DFT results

When Si2GeC3 [Cm] (+1.6% biaxial strain in the (100) plane) is calculated with hybrid DFT (HSE06), the calculated smallest direct gap is 2.603 eV. We ran WC on B3 beryllium telluride (uniaxial strain ∥ [110]: +2.4%, transverse dimensions constant) and found that its calculated smallest direct gap is 3.349 eV. Experiment gives unstrained BeTe (F-43m) a smallest direct gap of 4.1 eV (298 K). When SrCaCu$_4$O$_6$ [P2$_1$/m] is calculated with hybrid DFT (HSE06), the calculated smallest direct gap is 0.597 eV. We ran GW (G0W0@HSE06) on CsNa$_2$Sb [Fm$\bar{3}$m] and found that its calculated smallest direct gap is 2.008 eV. We ran rev-vdW-DF2 on HfZrS$_2$Se$_2$ [P2/m] and found that its calculated smallest direct gap is 0.529 eV. When La$_2$Te$_3$ (lanthanum(III) telluride) [Fddd] is calculated with hybrid DFT (HSE06), the calculated smallest direct gap is 1.690 eV. Experiment gives La2Te3 (I-43d) a band gap of 1.4 eV. We ran HSEsol on Lu$_2$S$_3$ (lutetium sulfide) [Pnma] and found that its calculated smallest direct gap is 1.354 eV. When LaMn$_2$SiN [Cmcm] (uniaxial [100] strain of -1.5%) is calculated with DFT (r2SCAN) (remark: doubtful: the gap is so narrow that the bands may be crossed or inverted), the calculated smallest direct gap is 0.204 eV. We ran r2SCAN+rVV10 on Sn$_4$Se$_3$SC$_4$N$_4$F$_4$ [Pm] ((001)-plane biaxial strain: -1.5%) and found that its calculated smallest direct gap is 3.015 eV. When Al$_3$PAsSb [P3m1] (same cell size and shape as Ga$_3$PAsSb) is calculated with HSEsol, the calculated smallest direct gap is 1.250 eV. We ran HSE06+D3 on CH$_6$F$_6$N$_3$As [R$\bar{3}$m] (same cell size and shape as CH$_6$F$_6$N$_3$P) and found that its calculated smallest direct gap is 5.214 eV. When perovskite cadmium titanate [Pnma] is calculated with hybrid DFT (HSE06), the calculated smallest direct gap is 3.751 eV, the shear modulus (Hill average) is 101.1 GPa, the Young's modulus (Hill average) is 262.1 GPa, the Poisson's ratio (Hill average) is 0.296, the longitudinal speed of sound in a polycrystal is 7.420 km/s and the transverse speed of sound in a polycrystal is 3.991 km/s. In experiments on it, the band gap is 2.8 eV (powder, diffuse reflectance), the shear modulus is 98 GPa (perovskite, isotropic aggregate value), the longitudinal speed of sound is 7.36 km/s (perovskite structure, polycrystal, bulk density 6.11 g/cm3) and the transverse speed of sound is 3.93 km/s (perovskite structure, polycrystal, bulk density 6.331 g/cm3). When PdS$_2$Cl$_6$ [P$\bar{1}$] is calculated with SOGGA11-X, the calculated smallest direct gap is 4.978 eV. We ran DFT-PBEsol on CsBrCl$_2$ (cesium dichlorobromide) [P6$_3$/mmc] ((0001)-plane biaxial strain: +3%) and found that its calculated smallest direct gap is 2.628 eV. When Sr3Sb2O8 [R-3m] (+2% biaxial strain in the (0001) plane) is calculated with GW (G0W0@r2SCAN), the calculated smallest direct gap is 5.058 eV. We ran DFT (r2SCAN) on ThZrTiO6 [Cm] (-1.6% uniaxial strain along [100]) and found that its calculated smallest direct gap is 3.788 eV. We ran DD-r2SCANH on C$_6$F$_8$O$_4$ [P$\bar{1}$] (under an applied pressure of 3 GPa) and found that its calculated smallest direct gap is 7.093 eV. When AgBiS$_2$ (silver bismuth sulfide) [R$\bar{3}$m] is calculated with DFT-PBEsol, the calculated smallest direct gap is 1.100 eV. We ran DFT (LDA) on Sn2PtSe6 [C2/m] (+1% biaxial strain in the (001) plane) and found that its calculated smallest direct gap is 0.883 eV. When BiIn$_2$GaTe$_6$ [Cm] is calculated with DFT (LDA), the calculated smallest direct gap is 0.527 eV. When MnSTe [F$\bar{4}$3m] is calculated with hybrid DFT (HSE06), the calculated smallest direct gap is 0.466 eV, the hole mass (harmonic mean over directions) is 0.530 m_e, the shear modulus (Hill average) is 45.71 GPa, the Young's modulus (Hill average) is 113.7 GPa, the elastic constant C11 is 123.9 GPa and the elastic constant C12 is 49.04 GPa. We ran r2SCANh on C$_3$Si [Pmma] ((001)-plane biaxial strain: +1.5%) and found that its calculated smallest direct gap is 1.627 eV, its energy relative to the unstrained cell is 6.936 meV/atom and its mean in-plane stress, positive in tension is 9.303 GPa. We ran vdW-DF-cx on IBr$_3$ [P$\bar{1}$] and found that its calculated smallest direct gap is 1.231 eV. We ran r2SCAN+D3(BJ) on HfZr$_2$S$_3$Se$_3$ [R3] and found that its calculated smallest direct gap is 1.597 eV. When Ta$_2$Se$_5$ [Pmmn] ((001)-plane biaxial strain: -3%) is calculated with DD-r2SCANH, the calculated smallest direct gap is 1.373 eV. When GeBi$_2$Sb$_2$Te$_7$ [P$\bar{3}$m1] is calculated with GW (G0W0@r2SCAN), the calculated smallest direct gap is 0.720 eV. When Rb$_3$SbF$_6$ [R3] ((0001)-plane biaxial strain: -2%) is calculated with hybrid DFT (HSE06), the calculated smallest direct gap is 5.614 eV, the energy relative to the unstrained cell is 3.372 meV/atom and the mean in-plane stress, positive in tension is -1.146 GPa. We ran vdW-DF-cx on AgC$_2$N$_3$ (silver dicyanamide) [Cmcm] and found that its calculated smallest direct gap is 3.212 eV. We ran rev-vdW-DF2 on AlGaS2Se [Cmc21] (+1.6% biaxial strain in the (010) plane, other dimensions held) and found that its calculated smallest direct gap is 2.087 eV. We ran GW (G0W0@HSE06) on Fe3AlInSi3 [P-1] (-2% biaxial strain in the (001) plane) (remark: doubtful) and found that its calculated smallest direct gap is 1.196 eV. We ran hybrid DFT (HSE06) on cubic potassium hexabromotellurate and found that its calculated smallest direct gap is 2.878 eV and its hole mass (harmonic mean over directions) is 1.653 m_e. We ran hybrid DFT (HSE06) on Mg$_3$HgZnSe$_5$ [R3m] and found that its calculated smallest direct gap is 1.612 eV.